Simulation summary

PBEsol gives BiPd₃Mg₂ in C2/m, monoclinic a V/N of 17 Å3/atom.
r2SCAN gives Cr₄Mo(100) surface in I4/m, tetragonal (16.1 Å thick film) a work function of 4.4 eV.
PBEsol gives Ni2Sn2Sb in P21/m a D(E) averaged from about 0.2 eV below to about 0.2 eV above EF of 0.417 states/eV per atom.
HSE06 predicts that Pd_Pt in AgPt₄La in F-43m, cubic (site fraction 1/16) has a D(E) averaged from about 0.4 eV below to about 0.4 eV above EF of 0.486 states/eV per atom.
r2SCAN gives the (100) surface of ScAsS in P4/nmm (10.9 Å film) an ionization energy of 5.1 eV.
r2SCAN+rVV10 gives Zr₂S₃Se in C2/m, monoclinic (remark: doubtful) an electron band mass of 0.49 m_e.
HSE06 gives TaLaBa₂O₆ in C2/m, monoclinic an a of 10.51 Å, a lattice constant b of 6.088 Å and a length of lattice vector c of 6.149 Å.
r2SCAN predicts that Cu₂V₃(001) surface in I4/mmm, tetragonal (20.6 Å thick film) has a D(E) averaged from about 0.2 eV below to about 0.2 eV above EF of 0.825 states/eV per atom.
v2-sregTM gives Cu₃Sr₂S₂O₃ in Imm2, orthorhombic a D(E) averaged from about 0.4 eV below to about 0.4 eV above EF of 0.476 states/eV per atom.
HSE06 predicts that La4Ir3Cu in Pmm2 has a D(E) averaged from about 0.4 eV below to about 0.4 eV above EF of 0.474 states/eV per atom.
WC gives the (100) surface of SrRuGe3 in I4mm (13.3 Å film) a work function of 3.8 eV.
HSE06 predicts that Al₅Ni₂RuTi₂(101) surface in P4/mmm, tetragonal (8.6 Å thick film) (remark: doubtful: it includes the strain energy of another functional's geometry) has a surface energy σ of 2.4 J m-2.
r2SCAN predicts that Ag_Pt (next to 12 Pt) in Pt₄Mo in I4/mmm, tetragonal (Ag doping level: 2.78%) has an a of 2.755 Å, a length of lattice vector c of 20.14 Å, a doped-site bond distance d_avg, averaged over the 12 nearest neighbours of 2.820 Å and a volume change per atom of 0.294 %.
PBEsol gives the (110) surface of Heusler Co2MnGa in Fm-3m (8.0 Å film) a surface energy σ of 2.5 J m-2.
r2SCAN gives Al_Ge (site 1 of 2) in YGe₂NbO₈ in I-4m2, tetragonal (site fraction 1/8) a ΔE_sub of -1.5 eV.
r2SCAN gives neutral Va_C (site 2 of 2) in MoY₃C₃ in Cmcm, orthorhombic (vs. pure elements, 28 atoms/cell) an energy of formation of 1.8 eV.
As measured, GdTaO4 (C2/c) has a saturation moment per atom of 1.147 μB (powder, saturating magnetisation at 2 K and 9 T). PBEsol+SOC predicts that M'-gadolinium tantalate has a net magnetization of 1.2 Bohr magnetons per atom.
PBEsol predicts that ScLi₂SbS₄ in P2/m, monoclinic has a ρ of 3.449 g/cm3, an avg. NN distance rNN of 2.616 Å, an a of 6.415 Å, a lattice constant b of 3.744 Å, a length of lattice vector c of 6.582 Å and a conventional unit cell angle β of 109.9 deg.
HSE06 predicts that Ge_Sn in ZnSnO₃ (zinc metastannate) in R32, rhombohedral (Ge doping level: 7.14%) has an a of 5.247 Å, a length of lattice vector c of 14.18 Å, a doped-site bond distance d_avg, averaged over the 6 nearest neighbours of 1.931 Å and a volume change per atom of -0.951 %.
PET-OMat-S (machine-learned potential) gives Ni₇PdFe₄ in Cmmm, orthorhombic a transverse sound velocity vt of the polycrystalline aggregate of 2.796 km/s and a Debye characteristic temperature from elastic data of 412.8 K.
HISS+SOC predicts that ZnCd₂Te₃(100) surface in C2, monoclinic (20.2 Å thick film) has an EA of 3.7 eV.
PBEsol predicts that Au₈Pd₃ in C2/m, monoclinic has a D(E) averaged from about 0.4 eV below to about 0.4 eV above EF of 0.320 states/eV per atom, a Voigt–Reuss–Hill shear modulus of 42.70 GPa, a polycrystalline Young's modulus (Hill) of 118.9 GPa, a νH of 0.393, a longitudinal wave velocity of the polycrystalline aggregate of 3.705 km/s and a transverse sound velocity vt of the polycrystalline aggregate of 1.558 km/s.
Measurements on bulk CaSiN2 (orthorhombic, Pbca) find an optical gap of 4.16 eV (approximate value, diffuse reflection spectrum). HSEsol gives the (110) face of CaSiN₂ (calcium silicon nitride) in I-42d, tetragonal (5.5 Å thick film) a calculated Eg (direct) of 3.603 eV.
HSE06 predicts that monoclinic barium iridate in C2/m, monoclinic has a maximum site-projected spin moment of 0.682 μB.
r2SCAN+rVV10 gives a sheet of VMn3Te8 in R-3m (1 layer) a cleavage energy Ecl of 0.4 J m-2.
r2SCAN+rVV10 predicts that Mg2In3MnS8 in R-3m has a D(E) averaged from about 0.4 eV below to about 0.4 eV above EF of 0.143 states/eV per atom, a spin polarisation in the vicinity of the Fermi level of 99.75 % and a maximum site-projected spin moment of 3.982 μB.
PBEsol predicts that neutral Va_U in USbTe in P4/nmm, tetragonal (vs. pure elements, 24 atoms/cell) has an energy of formation of 1.1 eV.
HSE06 gives SnY₅Se₄(100) surface in I4/m, tetragonal (18.3 Å thick film) (remark: doubtful: it includes the strain energy of another functional's geometry) a surface energy σ of 0.7 J m-2.
r2SCAN+SOC predicts that SnPt₂Ca₂(100) surface in Immm, orthorhombic (4.4 Å thick film) has a D(E) averaged from about 0.2 eV below to about 0.2 eV above EF of 0.765 states/eV per atom.
BEEF-vdW gives Ge_O (6-fold site) in tetragonal SRO in I4/mcm, tetragonal (site fraction 1/24) a D(E) averaged from about 0.4 eV below to about 0.4 eV above EF of 0.423 states/eV per atom, a spin polarisation in the vicinity of the Fermi level of -35.05 %, a cell spin magnetic moment of 13.98 μB and a maximum site-projected spin moment of 1.443 μB.
r2SCAN+rVV10 predicts that Mn_Pd in In₃Pd₂ in P-3m1, trigonal (site fraction 1/12) has a ΔE_sub of 1.4 eV.
LDA predicts that AgYbGe in P-62m, hexagonal has a ΔHf of -0.6 eV atom⁻¹.